revPBE predicts that As1 I1 W1 (space group P-6m2) (at 3 GPa) has a near-Fermi-level density of states (DOS, window half-width ≈ 0.2 eV) of 0.697 states/eV per atom. MACE-MPA-0 (machine-learned potential) gives TaI4 (space group P4/mcc) a c11 of 8.76 GPa, a c12 of -1.38 GPa, a c13 of 1.54 GPa, a c33 of 84.96 GPa and a c44 of -0.16 GPa. When unstrained PbS0.5Se0.5 (alloy, Fm-3m) is measured, the band gap is 0.33 eV (300 K). DFT-HSE06 predicts that ordered PbS0.5Se0.5 (space group P4/nmm) (-1.5% biaxial strain in the (001) plane) has a calculated direct gap Eg,dir of 0.714 eV. DFT-PBE predicts that a freestanding sheet of Pt1 S3 Se1 Sn1 (remark: doubtful) has an electron affinity χ of 5.0 eV. PET-OMat-S (machine-learned potential) predicts that the tungsten vanadium carbide WVC (space group Pna2_1) has a bulk modulus of 279 GPa. LAK gives the lanthanum bismuth aluminum oxide La3BiAl2O9 (space group P4/mmm) a calculated E_gap of 0.0 eV. DFT-PBEsol gives Sr2Mn2ZnPb3 (space group I4mm) a N(EF) of 0.814 states/eV per atom, a spin polarization near EF of -23.67 % and a maximum local spin moment of 3.369 Bohr magnetons. DFT-PBEsol predicts that the hafnium niobium carbide HfNbC2 (space group P4/mmm) (remark: doubtful: it includes the strain energy of another functional's geometry) has a formation energy of -0.8 eV atom⁻¹. DFT-PBE predicts that matlockite-type SrFBr (space group P4/nmm) has a static dielectric constant κ of 10. When ZrO2 (monoclinic, P21/c) is measured, the highest zone-centre phonon is 753 cm⁻¹ (powder, Raman spectroscopy). DFT (LDA) gives ZrO2 (space group Pca21) (remark: without LO-TO splitting) a top zone-centre optical mode of 725 1/cm. DFT-r2SCAN predicts that the indium silver oxide InAgO (space group Cmme) (remark: doubtful: the average over energy may be far from the value at the Fermi level itself, and can even change the other way) has a near-Fermi-level density of states (DOS, window half-width ≈ 0.4 eV) of 0.121 states/eV per atom. DFT-r2SCAN gives a freestanding sheet of zirconium tantalum molybdenum selenide ZrTaMo2Se8 a near-Fermi-level density of states (DOS, window half-width ≈ 0.2 eV) of 0.477 states/eV per atom. DFT-PBE gives a freestanding sheet of Hf2 S5 Se1 Sn1 a hole effective mass (harmonic mean over directions) of 0.290 m0. DFT-PBE predicts that Cd5ZnSSe5 (space group Cm) has a calculated direct gap Eg,dir of 0.590 eV. DFT-PBE gives a freestanding sheet of Cr1 Ge1 Te3 (+2.4% biaxial strain in its plane) a hole effective mass (harmonic mean over directions) of 0.303 m0, a maximum local spin moment of 3.091 Bohr magnetons, a strain energy per atom of 9.743 meV per atom and an average in-plane stress (tensile positive) of 1.546 N/m. Experimentally, unstrained WS2 (3R, R3m) has an electronic permittivity of 19 (in the basal plane, 298 K, derived from reflectance at 0.83 um). Experimentally, unstrained WS2 (layered, uniaxial, P63/mmc) has a refractive index of 2.44 (at 1550 nm, along c, spectroscopic ellipsometry). PBE+D3(BJ) predicts that WS2 (space group P63/mmc) (-3% biaxial strain in the (0001) plane, other dimensions held) has a lowest zone-centre optic mode frequency (negative when imaginary) of 33.54 1/cm, a one-third of the trace of the high-frequency dielectric tensor of 11.77 and a n∞ (orientational average) of 3.431.